DFT results

Crystal  Symmetry  System  Theory  Remark  Atomic volume [Å3/atom]  experiment
A15 Nb3Rh  -  -0.8% (001) biaxial strain  PET-OMAD-S (machine-learned potential)  -  16.5  unstrained Nb3Rh (Pm-3n): volume 16.73 Å³/atom (diffraction)
Pb2OS  No. 115  -  DFT (LDA)  -  21.0  -
TaNbSi2  R-3m  at 4 GPa  SevenNet-0 (machine-learned potential)  -  16.3  -
GaInAsSb  No. 160  -  DFT-PBE  -  30.3  -
Ta-Nb compound Ta3Nb5  No. 47  -  MS2  -  17.9  -
InAlN2 (indium aluminum nitride)  No. 156  -3% (0001) biaxial strain  PET-OMAD-S (machine-learned potential)  -  12.4  -
Hf-Ta compound HfTa3  No. 65  uniaxially strained by -1.5% along [001]  CHGNet 0.3.0 (machine-learned potential)  -  19.2  -
TaW3S8 (tantalum tungsten sulfide)  No. 25  -  GFN1-xTB (tight binding)  -  16.8  -
AuCoAs2 (gold cobalt arsenide)  No. 164  +1.5% (10-10) biaxial strain  DFT-PBE  -  17.2  -
Ga3Al3As5Bi  No. 156  -  DFT-PBE  -  25.2  -
Sn2CGe  No. 160  -  PET-OMat-S (machine-learned potential)  -  22.8  -
Os-Al compound Os2Al3  No. 139  -  PET-MAD-S 1.6 (machine-learned potential)  -  13.7  -
BaSrTi2Se6  P4/mmm  -  DFT-PBE  -  25.8  -
TiMoS2Se2  No. 156  -  GFN1-xTB (tight binding)  doubtful: it relaxed to a cell whose proportions differ from the given one's by over 8%  18.6  -
Nb3Ru2NiC3 (niobium ruthenium nickel carbide)  No. 51  -  DFT-PBE  -  11.7  -
Co-Ni-V compound CoNi3V8  No. 221  -  SevenNet-l3i5 (machine-learned potential)  -  14.1  -